Ni9Ga2As (space group P4/mmm), neutral Ga vacancy, 48-atom cell by DFT (PBEsol) → near-Fermi-level density of states (DOS, window half-width ≈ 0.4 eV) 0.970 states/eV per atom, spin polarization near EF -19.60 %, total spin magnetic moment of the cell 6.452 Bohr magnetons, largest local magnetic moment (spin contribution) 0.357 Bohr magnetons
Co₂FeSi (space group Fm3̄m, cubic) by DFT-LDA → near-Fermi-level density of states (DOS, window half-width ≈ 0.4 eV) 1.251 states/eV per atom, spin polarization near EF -65.07 %, largest local magnetic moment (spin contribution) 2.526 Bohr magnetons; vs experimental value: ordered moment = 2.6 μB (L2_1 full Heusler, for Fe, 300 K, XMCD at L2)
Ni2GaGeO6 (space group R3), Fe substituting for Ga, 1 in 4 by BEEF-vdW → near-Fermi-level density of states (DOS, window half-width ≈ 0.4 eV) 0.343 states/eV per atom, spin polarization near EF 51.94 %, total spin magnetic moment of the cell 14.13 Bohr magnetons, largest local magnetic moment (spin contribution) 2.202 Bohr magnetons
Y2HfZrN4 (space group P2/m), neutral Y vacancy (site 1 of 2), 64-atom cell by TM (remark: doubtful) → near-Fermi-level density of states (DOS, window half-width ≈ 0.4 eV) 0.191 states/eV per atom
Ba3Zr2TaO9 (space group P-3m1), Y substituting for Zr, 1 in 4 by DFT (PBEsol) → near-Fermi-level density of states (DOS, window half-width ≈ 0.4 eV) 0.141 states/eV per atom
Sr₃CoZnO₆ (space group R3̄c, rhombohedral), Cu_Zn center, 1/4 substitution by r2SCAN meta-GGA (remark: doubtful: the cells may differ in a second way, such as a distortion that only some of them made, so their differences needn't come from the stated change) → near-Fermi-level density of states (DOS, window half-width ≈ 0.4 eV) 0.094 states/eV per atom, spin polarization near EF -91.14 %, largest local magnetic moment (spin contribution) 0.868 Bohr magnetons
TiHf2NbO8 (space group Pmm2), neutral O vacancy (site 6 of 8), 24-atom cell by v2-sregTM → near-Fermi-level density of states (DOS, window half-width ≈ 0.4 eV) 0.238 states/eV per atom
Mg₈In (space group I4/mmm, tetragonal), neutral V_Mg center (next to 1 In and 11 Mg), 27-atom simulation cell by DFT-LDA → near-Fermi-level density of states (DOS, window half-width ≈ 0.4 eV) 0.403 states/eV per atom
Sr₂CuO₃ (space group Immm, orthorhombic) by BEEF-vdW → near-Fermi-level density of states (DOS, window half-width ≈ 0.4 eV) 0.130 states/eV per atom
ZrNb₃V₈ (space group P3m1, trigonal), Hf_V center (site 2 of 4), 1/24 substitution by r2SCAN meta-GGA → near-Fermi-level density of states (DOS, window half-width ≈ 0.4 eV) 1.154 states/eV per atom
ZrFeCoIn (space group F4̄3m, cubic), Ta_Zr center, dopant: Ta, 25% by DFT (PBEsol) → near-Fermi-level density of states (DOS, window half-width ≈ 0.4 eV) 0.735 states/eV per atom
ScHfPt (space group Pnma, orthorhombic), Fe_Pt center, 1/8 substitution by HISS → near-Fermi-level density of states (DOS, window half-width ≈ 0.4 eV) 0.477 states/eV per atom
Sc₃Ge₂ (space group R3̄, rhombohedral), Ti_Sc center (13-fold site), 1/18 substitution by HISS → near-Fermi-level density of states (DOS, window half-width ≈ 0.4 eV) 0.438 states/eV per atom
magnetite (Fe₃O₄) (space group Fd3̄m, cubic), Zr_Fe center (4-fold site), 1/12 substitution by DFT (PBEsol) → near-Fermi-level density of states (DOS, window half-width ≈ 0.4 eV) 0.804 states/eV per atom, spin polarization near EF -39.59 %, total spin magnetic moment of the cell 49.16 Bohr magnetons, largest local magnetic moment (spin contribution) 3.735 Bohr magnetons
HfPtPd2 (space group Cmcm), neutral Pt-on-Hf antisite, 32-atom cell by HSE06 hybrid DFT → near-Fermi-level density of states (DOS, window half-width ≈ 0.4 eV) 0.275 states/eV per atom
Hf6FeIn2 (space group P-62m) by DFT (PBEsol) → near-Fermi-level density of states (DOS, window half-width ≈ 0.4 eV) 1.020 states/eV per atom
Cs4TlBi3 (space group Pmm2), neutral Tl-on-Bi antisite (site 2 of 3), 32-atom cell by DFT (PBEsol) → near-Fermi-level density of states (DOS, window half-width ≈ 0.4 eV) 0.479 states/eV per atom
AlB2-type TiB2 (space group P6/mmm), Pb substituting for Ti, 1 in 8 by WC → near-Fermi-level density of states (DOS, window half-width ≈ 0.4 eV) 0.234 states/eV per atom
MgAu5As (space group P4/mmm), neutral Mg vacancy, 28-atom cell by HSE06 hybrid DFT → near-Fermi-level density of states (DOS, window half-width ≈ 0.4 eV) 0.310 states/eV per atom
ZrCu4Al8 (space group Immm), neutral C interstitial, 26-atom cell by r²SCAN+SOC → near-Fermi-level density of states (DOS, window half-width ≈ 0.4 eV) 0.291 states/eV per atom
LaScZn₄ (space group F4̄3m, cubic) by rev-vdW-DF2 → near-Fermi-level density of states (DOS, window half-width ≈ 0.4 eV) 0.753 states/eV per atom
Mn₄Co₅Ga (space group P4/mmm, tetragonal), Sn_Ga center, 1/4 substitution by r2SCAN meta-GGA → near-Fermi-level density of states (DOS, window half-width ≈ 0.4 eV) 0.719 states/eV per atom, spin polarization near EF 50.37 %, total spin magnetic moment of the cell 68.69 Bohr magnetons, largest local magnetic moment (spin contribution) 3.246 Bohr magnetons
Ta₃Nb₈ (space group C2/m, monoclinic) by optPBE-vdW → near-Fermi-level density of states (DOS, window half-width ≈ 0.4 eV) 1.423 states/eV per atom
CuCr₂Te₄ (space group I4₁/amd, tetragonal), Fe_Cu center, 1/4 substitution by v2-sregTM (remark: doubtful) → near-Fermi-level density of states (DOS, window half-width ≈ 0.4 eV) 0.400 states/eV per atom, spin polarization near EF -8.49 %, total spin magnetic moment of the cell 26.62 Bohr magnetons
ZrAg₂In (space group Fm3̄m, cubic), neutral V_In center, 32-atom simulation cell by r²SCAN+SOC → near-Fermi-level density of states (DOS, window half-width ≈ 0.4 eV) 0.369 states/eV per atom
Mg₃Au₁₂In (space group P4/mmm, tetragonal), neutral V_Mg center (site 2 of 2), 32-atom simulation cell by r²SCAN+rVV10 → near-Fermi-level density of states (DOS, window half-width ≈ 0.4 eV) 0.297 states/eV per atom
TaWS₃Se, neutral V_S center (site 2 of 3) in a sheet, 36-atom simulation cell by DFT (PBEsol) → near-Fermi-level density of states (DOS, window half-width ≈ 0.4 eV) 0.415 states/eV per atom
BaPtZn (space group P6₃/mmc, hexagonal) by DFT-LDA → near-Fermi-level density of states (DOS, window half-width ≈ 0.4 eV) 0.439 states/eV per atom
LaIr2Ga2 (space group I4/mmm), Pb substituting for Ga, 1 in 10 by DFT (PBEsol) → near-Fermi-level density of states (DOS, window half-width ≈ 0.4 eV) 0.471 states/eV per atom
NbV3O8 (space group Cm) by HSE06 hybrid DFT → near-Fermi-level density of states (DOS, window half-width ≈ 0.4 eV) 0.000 states/eV per atom, largest local magnetic moment (spin contribution) 1.566 Bohr magnetons
TaPd (space group P4/nmm, tetragonal), In_Pd center, 1/16 substitution by rev-vdW-DF2 → near-Fermi-level density of states (DOS, window half-width ≈ 0.4 eV) 0.714 states/eV per atom
θ-TaN (space group P-6m2) by DFT-LDA → near-Fermi-level density of states (DOS, window half-width ≈ 0.4 eV) 0.066 states/eV per atom